DFT results

Q: What does r²SCAN+rVV10 give for the tantalum niobium chromium nitride TaNb2Cr2N5 [Imm2] (P = 15 GPa)?
A: The calculated band-gap energy is 0.00 eV.

Q: What does TASK give for Mg5S3Te2 [Immm]?
A: The calculated band-gap energy is 2.20 eV.

Task: estimate the DFT (PBEsol) result for the calcium lanthanum indium sulfide Ca2LaInS4 [Cmmm].
Answer: calculated band-gap energy 0.34 eV

Q: What does LDA+U give for the manganese palladium platinum oxide MnPdPtO6 [P-31c] (↑↓↑↓ spin stacking of (0001) planes)?
A: The calculated band-gap energy is 1.17 eV.

Q: What does SCAN give for PbH3F [Pnma]?
A: The calculated band-gap energy is 4.78 eV.

Task: estimate the OFR2 result for Zr5Al2C2N [R-3m].
Answer: calculated band-gap energy 0.00 eV

Task: estimate the HSE06 hybrid DFT result for CdHg3Zn4Se8 [P3m1] (-1.6% biaxial strain in the (10-10) plane).
Answer: calculated band-gap energy 0.70 eV

Task: estimate the r2SCAN meta-GGA result for the Cr-Rh compound Cr3Rh13 [Amm2] (P = 8 GPa).
Answer: calculated band-gap energy 0.00 eV

Q: What does GW (G₀W₀@PBE) give for In3GaP4 [Amm2]?
A: The calculated band-gap energy is 1.15 eV.
Experiment gives In0.75Ga0.25P (P63mc) a band gap of 1.6 eV (nanostructure, 10 K, photoluminescence assigned to band-to-band emission).

Task: estimate the HISS+SOC result for the Ta-Pt-Ni compound TaPt2Ni [Pmmn].
Answer: calculated band-gap energy 0.00 eV

Task: estimate the r2SCAN meta-GGA result for the magnesium lanthanum lutetium oxide Mg2La3LuO8 [Amm2].
Answer: calculated band-gap energy 3.14 eV

Q: What does TPSS give for the palladium indium antimonide Pd6InSb [P4/mmm]?
A: The calculated band-gap energy is 0.00 eV.